PET-OMAD-S (machine-learned potential) run on PbGeSSe (R3m, rhombohedral), on the lattice of PbSnSSe (remark: without LO-TO splitting) finished: highest optical phonon frequency at Γ = 200 cm^-1
PBEsol run on TlKPb₂I₆ (P4/mmm, tetragonal), on the lattice of CsKPb2I6 (remark: without LO-TO splitting) finished: highest optical phonon frequency at Γ = 122 cm^-1
PBE run on GaBP2 (R3m), +1.6% biaxial strain in the (0001) plane, other dimensions held (remark: without LO-TO splitting) finished: highest optical phonon frequency at Γ = 703 cm^-1
SevenNet-l3i5 (machine-learned potential) run on Li₄YNbO₆ (C2, monoclinic) (remark: without LO-TO splitting) finished: highest optical phonon frequency at Γ = 703 cm^-1
PBE run on Mg₄CaO₅ (Immm, orthorhombic) (remark: doubtful; without LO-TO splitting) finished: highest optical phonon frequency at Γ = 607 cm^-1
LDA+U run on Cs₂AuCuO₄ (Amm2, orthorhombic) (remark: without LO-TO splitting) finished: highest optical phonon frequency at Γ = 646 cm^-1
r2SCAN run on thortveitite-type Mg₂As₂O₇ (remark: without LO-TO splitting) finished: highest optical phonon frequency at Γ = 1008 cm^-1; vs experiment: highest zone-centre phonon 1006 cm⁻¹ (powder, highest infrared absorption maximum)
PET-MAD-S 1.6 (machine-learned potential) run on In₃Ga₂AlP₆ (Cm, monoclinic) (remark: without LO-TO splitting) finished: highest optical phonon frequency at Γ = 418 cm^-1
LDA run on ordered Sn₀.₃₇₅Si₀.₆₂₅ (P-43m, cubic) (remark: without LO-TO splitting) finished: highest optical phonon frequency at Γ = 435 cm^-1
PET-OMat-S (machine-learned potential) run on ordered CuMnP₀.₅As₀.₅ (P4mm, tetragonal) (remark: without LO-TO splitting) finished: highest optical phonon frequency at Γ = 371 cm^-1
PBE+D3(BJ) run on Cu2WS4 (P-42m), +3% biaxial strain in the (001) plane, other dimensions held (remark: without LO-TO splitting) finished: highest optical phonon frequency at Γ = 447 cm^-1
PET-OMat-S (machine-learned potential) run on TaNbCN (Pmm2, orthorhombic), +2.4% biaxial strain in the (010) plane (remark: without LO-TO splitting) finished: highest optical phonon frequency at Γ = 585 cm^-1
SevenNet-0 (machine-learned potential) run on AgPbAs (P4₂/mmc, tetragonal) (remark: without LO-TO splitting) finished: highest optical phonon frequency at Γ = 258 cm^-1
PET-MAD-S 1.6 (machine-learned potential) run on ordered Ti₀.₅Hf₀.₅Se₂ (Imma, orthorhombic) (remark: without LO-TO splitting) finished: highest optical phonon frequency at Γ = 282 cm^-1
PET-OMat-S+D3(BJ) (machine-learned potential) run on ordered W₀.₅Mo₀.₅S₂, free-standing 2D crystal, +1.6% uniaxial strain along a shortest lattice vector (remark: without LO-TO splitting) finished: highest optical phonon frequency at Γ = 452 cm^-1
PBE run on B2 TiRu (Pm-3m, cubic) (remark: without LO-TO splitting) finished: highest optical phonon frequency at Γ = 218 cm^-1
PBE run on ordered Ag₂Se₀.₂₅S₀.₇₅ (Pm-3m, cubic) (remark: without LO-TO splitting) finished: highest optical phonon frequency at Γ = 211 cm^-1
MACE-MPA-0 (machine-learned potential) run on MnFe₅Ni₆ (P4/mmm, tetragonal) (remark: without LO-TO splitting) finished: highest optical phonon frequency at Γ = 254 cm^-1
GFN1-xTB (tight binding) run on ordered Ge₀.₂Si₀.₈C (I-4m2, tetragonal) (remark: without LO-TO splitting) finished: highest optical phonon frequency at Γ = 754 cm^-1
PBEsol run on AlB2-type MgB₂ (remark: without LO-TO splitting) finished: highest optical phonon frequency at Γ = 694 cm^-1
r2SCAN run on ordered Ge₀.₂₅Si₀.₇₅ (P2/m, monoclinic), +0.8% biaxial strain in the (001) plane (remark: without LO-TO splitting) finished: highest optical phonon frequency at Γ = 499 cm^-1; vs experiment: Ge0.25Si0.75 (diamond-type random alloy, Fd-3m): highest zone-centre phonon 502 cm⁻¹ (film, 300 K, Raman scattering)
PBE run on Ti₃TaSi₄ (Pmmm, orthorhombic) (remark: without LO-TO splitting) finished: highest optical phonon frequency at Γ = 387 cm^-1
PBEsol run on CaCl₂ (Fm-3m, cubic) (remark: without LO-TO splitting) finished: highest optical phonon frequency at Γ = 194 cm^-1
PBEsol run on Li2TiF6 (P42/mnm), -3% biaxial strain in the (001) plane (remark: without LO-TO splitting) finished: highest optical phonon frequency at Γ = 704 cm^-1
MACE-MPA-0 (machine-learned potential) run on Co₃PdPt₂ (P3m1, trigonal) (remark: without LO-TO splitting) finished: highest optical phonon frequency at Γ = 247 cm^-1
GFN1-xTB (tight binding) run on Bi₂Te₃ (R-3m, rhombohedral) (remark: without LO-TO splitting) finished: highest optical phonon frequency at Γ = 176 cm^-1; vs experiment: highest zone-centre phonon 134 cm⁻¹ (tetradymite, Raman spectroscopy)
PET-MAD-S 1.6 (machine-learned potential) run on rock-salt PbSe (Fm-3m, cubic), -1.6% uniaxial strain along [110] (remark: without LO-TO splitting) finished: highest optical phonon frequency at Γ = 53 cm^-1; vs experiment: unstrained PbSe (Fm-3m): zone-centre TO phonon 5.4 meV, or 43.6 cm⁻¹ (far-infrared reflection)
PBEsol run on anatase-type ZrO₂ (I4₁/amd, tetragonal), -2% biaxial strain in the (110) plane (remark: without LO-TO splitting) finished: highest optical phonon frequency at Γ = 627 cm^-1; vs experiment: unstrained ZrO2 (monoclinic, P21/c): highest zone-centre phonon 757 cm⁻¹ (highest Raman-active mode, Raman spectroscopy)
LDA run on KGaF₄ (I-4m2, tetragonal) (remark: doubtful; without LO-TO splitting) finished: highest optical phonon frequency at Γ = 627 cm^-1
PBE run on ordered Cd₀.₅Zn₀.₅Se (R3m, rhombohedral) (remark: without LO-TO splitting) finished: highest optical phonon frequency at Γ = 199 cm^-1
MACE-MPA-0 (machine-learned potential) run on Co₅NiSi₃ (Amm2, orthorhombic) (remark: without LO-TO splitting) finished: highest optical phonon frequency at Γ = 446 cm^-1
PBEsol run on RhPtAl₂ (P4/mmm, tetragonal) (remark: without LO-TO splitting) finished: highest optical phonon frequency at Γ = 390 cm^-1